DFT results

monoclinic KO3Cl in P21/m, (010) surface, 11.2 Å film by PBEsol -> calculated lowest direct bandgap 5.093 eV; vs lab value: bulk KO3Cl (P21/m): band gap = 8.0 eV (reflection and photoemission yield spectra)